Simulation summary

Crystal & Space group & Theory & Remark & Result & measured \\
\hline
CaY2C & R-3m & r2SCAN meta-GGA & - & maximum atomic magnetic moment μ$_{max}$ 0.54 μB; volume magnetization μ$_{0M}$ 0.00 T; magnitude of the spin polarization at the Fermi level 0.00 %; lowest energy among non-FM spin configurations, referenced to FM -30 meV per magnetic atom & - \\
La$_2$Ru$_5$Ga$_2$ & No. 166 & r2SCAN meta-GGA & the magnetic order is undecided & maximum atomic magnetic moment μ$_{max}$ 0.84 μB; volume magnetization μ$_{0M}$ 0.00 T; magnitude of the spin polarization at the Fermi level 0.00 %; lowest energy among non-FM spin configurations, referenced to FM -3 meV per magnetic atom & - \\
Cr$_{31}$Rh$_5$Al$_4$ & No. 123 & r2SCAN meta-GGA & - & maximum atomic magnetic moment μ$_{max}$ 2.73 μB; volume magnetization μ$_{0M}$ 0.08 T; magnitude of the spin polarization at the Fermi level 29 % & - \\
ScCoGe & No. 129 & r2SCAN meta-GGA & - & maximum atomic magnetic moment μ$_{max}$ 0.98 μB; volume magnetization μ$_{0M}$ 0.00 T; magnitude of the spin polarization at the Fermi level 0.00 %; lowest energy among non-FM spin configurations, referenced to FM -23 meV per magnetic atom & - \\
La$_2$CeYTi$_2$O$_{10}$ & No. 6 & r2SCAN meta-GGA & the magnetic order is undecided & maximum atomic magnetic moment μ$_{max}$ 0.92 μB; volume magnetization μ$_{0M}$ 0.05 T; lowest energy among non-FM spin configurations, referenced to FM 0.0 meV per magnetic atom & - \\
UWC$_2$ & No. 62 & r2SCAN meta-GGA & - & maximum atomic magnetic moment μ$_{max}$ 1.01 μB; volume magnetization μ$_{0M}$ 0.00 T; magnitude of the spin polarization at the Fermi level 0.00 %; lowest energy among non-FM spin configurations, referenced to FM -7 meV per magnetic atom & - \\
NaSn6Ge24MoTe32 & R3m & r2SCAN+rVV10 & - & maximum atomic magnetic moment μ$_{max}$ 2.23 μB; volume magnetization μ$_{0M}$ 0.00 T; lowest energy among non-FM spin configurations, referenced to FM -8 meV per magnetic atom & - \\
Ca$_3$FeO$_4$ & No. 8 & r2SCAN meta-GGA & the magnetic order is undecided & maximum atomic magnetic moment μ$_{max}$ 3.47 μB; volume magnetization μ$_{0M}$ 0.00 T & - \\
Li6TiW(O2)8 & C2/m & r2SCAN meta-GGA & - & maximum atomic magnetic moment μ$_{max}$ 0.43 μB; volume magnetization μ$_{0M}$ 0.09 T; magnitude of the spin polarization at the Fermi level 18 %; lowest energy among non-FM spin configurations, referenced to FM 31 meV per magnetic atom & - \\
GdCuCd$_7$Zn$_7$Te$_8$Se$_8$ & No. 8 & r2SCAN+rVV10 & the magnetic order is undecided & maximum atomic magnetic moment μ$_{max}$ 6.98 μB; volume magnetization μ$_{0M}$ 0.09 T; lowest energy among non-FM spin configurations, referenced to FM 0.0 meV per magnetic atom & - \\
SnV$_{11}$S$_{16}$ & No. 10 & r2SCAN meta-GGA & - & maximum atomic magnetic moment μ$_{max}$ 1.85 μB; volume magnetization μ$_{0M}$ 0.00 T; lowest energy among non-FM spin configurations, referenced to FM -86 meV per magnetic atom & - \\
Mn$_8$Sb$_{16}$O$_{33}$ & No. 6 & r2SCAN+U & - & maximum atomic magnetic moment μ$_{max}$ 4.21 μB; volume magnetization μ$_{0M}$ 0.00 T; lowest energy among non-FM spin configurations, referenced to FM -25 meV per magnetic atom & - \\
Cu$_3$Mg$_5$CoO$_9$ & No. 2 & HSE06 hybrid DFT & - & maximum atomic magnetic moment μ$_{max}$ 2.60 μB; volume magnetization μ$_{0M}$ 0.00 T; lowest energy among non-FM spin configurations, referenced to FM -25 meV per magnetic atom & - \\
Cs$_{16}$Li$_{16}$Co$_7$BO$_{32}$ & No. 1 & r2SCAN+U & the magnetic order is undecided & maximum atomic magnetic moment μ$_{max}$ 2.96 μB; volume magnetization μ$_{0M}$ 0.06 T; lowest energy among non-FM spin configurations, referenced to FM -4 meV per magnetic atom & - \\
Co$_3$Si$_4$O$_{10}$Cl$_2$ & No. 12 & r2SCAN+U+rVV10 & the magnetic order is undecided & maximum atomic magnetic moment μ$_{max}$ 2.59 μB; volume magnetization μ$_{0M}$ 0.46 T; lowest energy among non-FM spin configurations, referenced to FM 0.0 meV per magnetic atom & - \\
bixbyite V$_2$O$_3$ & - & HSE06 hybrid DFT & - & maximum atomic magnetic moment μ$_{max}$ 1.54 μB; volume magnetization μ$_{0M}$ 0.00 T; lowest energy among non-FM spin configurations, referenced to FM -12 meV per magnetic atom & ordered moment 0.4 μB (cubic bixbyite, for V, 4 K, neutron powder diffraction) \\
TiV$_2$Tc$_2$Co & No. 164 & r2SCAN meta-GGA & - & maximum atomic magnetic moment μ$_{max}$ 1.46 μB; volume magnetization μ$_{0M}$ 0.20 T; magnitude of the spin polarization at the Fermi level 38 %; lowest energy among non-FM spin configurations, referenced to FM 14 meV per magnetic atom & - \\
Ba$_2$CeN$_2$ & No. 129 & r2SCAN+rVV10 & - & maximum atomic magnetic moment μ$_{max}$ 0.11 μB; volume magnetization μ$_{0M}$ 0.00 T; lowest energy among non-FM spin configurations, referenced to FM -105 meV per magnetic atom & - \\
YFe2O5 & Pmmn & r2SCAN+U & - & maximum atomic magnetic moment μ$_{max}$ 3.54 μB; volume magnetization μ$_{0M}$ 0.00 T; lowest energy among non-FM spin configurations, referenced to FM -9 meV per magnetic atom & - \\
FeCo4Al & C2/m & r2SCAN meta-GGA & - & maximum atomic magnetic moment μ$_{max}$ 2.99 μB; volume magnetization μ$_{0M}$ 1.65 T; magnitude of the spin polarization at the Fermi level 60 %; lowest energy among non-FM spin configurations, referenced to FM 58 meV per magnetic atom & - \\
Nd$_7$O$_8$Te$_2$ & No. 107 & r2SCAN+D4 & 4f moments left out; the magnetic order is undecided & maximum atomic magnetic moment μ$_{max}$ 0.03 μB; volume magnetization μ$_{0M}$ 0.02 T; magnitude of the spin polarization at the Fermi level 8 % & - \\
Cs$_2$Na & No. 164 & r2SCAN+rVV10 & - & maximum atomic magnetic moment μ$_{max}$ 0.12 μB; volume magnetization μ$_{0M}$ 0.01 T; magnitude of the spin polarization at the Fermi level 36 %; lowest energy among non-FM spin configurations, referenced to FM 50 meV per magnetic atom & - \\
GdZn7TiV15O48 & P1 & r2SCAN meta-GGA & the magnetic order is undecided & maximum atomic magnetic moment μ$_{max}$ 6.84 μB; volume magnetization μ$_{0M}$ 0.10 T; lowest energy among non-FM spin configurations, referenced to FM 0.0 meV per magnetic atom & - \\
Co$_2$NiIr & No. 63 & r2SCAN meta-GGA & - & maximum atomic magnetic moment μ$_{max}$ 2.08 μB; volume magnetization μ$_{0M}$ 1.38 T; magnitude of the spin polarization at the Fermi level 29 %; lowest energy among non-FM spin configurations, referenced to FM 95 meV per magnetic atom & - \\
FePd & No. 12 & r2SCAN meta-GGA & - & maximum atomic magnetic moment μ$_{max}$ 3.30 μB; magnitude of the spin polarization at the Fermi level 60 %; lowest energy among non-FM spin configurations, referenced to FM 31 meV per magnetic atom & FePd (CuAuI type, P4/mmm): ordered moment 2.85 μB (for Fe) \\
NaPb14GdTe24 & P1 & r2SCAN+rVV10 & the magnetic order is undecided & maximum atomic magnetic moment μ$_{max}$ 7.04 μB; volume magnetization μ$_{0M}$ 0.06 T; lowest energy among non-FM spin configurations, referenced to FM -2 meV per magnetic atom & - \\
Cr3Nb9S16 & P21 & r2SCAN meta-GGA & the magnetic order is undecided & maximum atomic magnetic moment μ$_{max}$ 3.36 μB; volume magnetization μ$_{0M}$ 0.00 T; lowest energy among non-FM spin configurations, referenced to FM -30 meV per magnetic atom & - \\
Gd$_8$Ta$_7$WO$_{32}$ & No. 5 & r2SCAN meta-GGA & the magnetic order is undecided & maximum atomic magnetic moment μ$_{max}$ 6.87 μB; volume magnetization μ$_{0M}$ 0.52 T; lowest energy among non-FM spin configurations, referenced to FM -2 meV per magnetic atom & - \\
NiV$_2$O$_6$ & No. 12 & r2SCAN+U & the magnetic order is undecided & maximum atomic magnetic moment μ$_{max}$ 1.69 μB; volume magnetization μ$_{0M}$ 0.00 T; lowest energy among non-FM spin configurations, referenced to FM 0.0 meV per magnetic atom & - \\
ReCoSi & No. 62 & r2SCAN meta-GGA & the magnetic order is undecided & maximum atomic magnetic moment μ$_{max}$ 0.28 μB; volume magnetization μ$_{0M}$ 0.06 T; magnitude of the spin polarization at the Fermi level 39 %; lowest energy among non-FM spin configurations, referenced to FM 0.0 meV per magnetic atom & - \\
Ce$_4$IrO$_9$ & No. 69 & r2SCAN meta-GGA & the magnetic order is undecided & maximum atomic magnetic moment μ$_{max}$ 0.44 μB; volume magnetization μ$_{0M}$ 0.06 T; magnitude of the spin polarization at the Fermi level 100 %; lowest energy among non-FM spin configurations, referenced to FM 0.2 meV per magnetic atom & - \\
Y$_{18}$HfMo$_5$O$_{36}$ & No. 147 & r2SCAN+U & the magnetic order is undecided & maximum atomic magnetic moment μ$_{max}$ 1.82 μB; volume magnetization μ$_{0M}$ 0.03 T; lowest energy among non-FM spin configurations, referenced to FM -1 meV per magnetic atom & - \\